Simulation summary

[LDA] AlBAs₂ (#164): electronic DOS in a window of about ±0.2 eV centered on the Fermi energy = 0.344 states/eV per atom
[r²SCAN] D023 hafnium trialuminide, (100) biaxial strain, ε = +2.25%: electronic DOS in a window of about ±0.2 eV centered on the Fermi energy = 0.265 states/eV per atom, half-trace of the in-plane stress tensor (compression negative) = 5.130 GPa
[PBE] Zr₂CTl MAX phase, with the lattice vectors of Zr₂CSn: electronic DOS in a window of about ±0.2 eV centered on the Fermi energy = 0.311 states/eV per atom
[PBEsol] Zr₂Hf₃CN₄ (#160), (101̄0) biaxial strain, ε = +2%: electronic DOS in a window of about ±0.2 eV centered on the Fermi energy = 0.305 states/eV per atom, energy difference ΔE with respect to the unstrained lattice = 14.28 meV/atom, half-trace of the in-plane stress tensor (compression negative) = 9.784 GPa
[PBEsol] B1-molybdenum mononitride: electronic DOS in a window of about ±0.2 eV centered on the Fermi energy = 0.805 states/eV per atom, mean Fermi velocity ⟨vF⟩ = 6.338 10⁵ m/s, E − E(P63mc) = 400.5 meV/atom
[r²SCAN] B2 AlPd, at 20 gigapascals: electronic DOS in a window of about ±0.2 eV centered on the Fermi energy = 0.282 states/eV per atom, mean Fermi velocity ⟨vF⟩ = 10.64 10⁵ m/s, m.p. = 2685 K [experiment: AlPd (Pm-3m) at ambient pressure: melting point 1918 K]
[LDA] NiGe (F-43m): electronic DOS in a window of about ±0.2 eV centered on the Fermi energy = 0.500 states/eV per atom, mean Fermi velocity ⟨vF⟩ = 8.180 10⁵ m/s, E − E(Pm3̄m) = 419.9 meV/atom
[r2SCAN+rVV10] TaSi4C5 (P3m1), -0.75% biaxial strain in the (0001) plane: electronic DOS in a window of about ±0.2 eV centered on the Fermi energy = 0.265 states/eV per atom
[r2SCAN+D4] BiSe (bismuth monoselenide) (#14) (remark: doubtful: it relaxed to a cell whose proportions differ from the given one's by over 8%): electronic DOS in a window of about ±0.2 eV centered on the Fermi energy = 0.094 states/eV per atom, E − E(P3̄m1) = 132.9 meV/atom
[PBEsol] SnNiAg₂ (#6): electronic DOS in a window of about ±0.2 eV centered on the Fermi energy = 0.403 states/eV per atom
[PBE] CsCl-type AlIr, -2% [111] uniaxial strain (remark: doubtful): electronic DOS in a window of about ±0.2 eV centered on the Fermi energy = 0.239 states/eV per atom
[PBE+D3(BJ)] GaAuSe₂ (#156): electronic DOS in a window of about ±0.2 eV centered on the Fermi energy = 0.370 states/eV per atom, mean Fermi velocity ⟨vF⟩ = 2.629 10⁵ m/s
[PBE] AlRh₂Ir (#123), with the lattice vectors of IrCo₂Al: electronic DOS in a window of about ±0.2 eV centered on the Fermi energy = 0.951 states/eV per atom, mean Fermi velocity ⟨vF⟩ = 3.799 10⁵ m/s
[PBE] PbSnBi2 (R3m), at 2 GPa: electronic DOS in a window of about ±0.2 eV centered on the Fermi energy = 0.502 states/eV per atom, mean Fermi velocity ⟨vF⟩ = 10.38 10⁵ m/s
[PBE] Ti₄ZrN₅ (#71): electronic DOS in a window of about ±0.2 eV centered on the Fermi energy = 0.401 states/eV per atom
[r²SCAN] CoIrRuW (#47), with the lattice vectors of NbRuIrCo: electronic DOS in a window of about ±0.2 eV centered on the Fermi energy = 0.469 states/eV per atom, mean Fermi velocity ⟨vF⟩ = 4.954 10⁵ m/s, largest on-site spin moment = 0.000 μB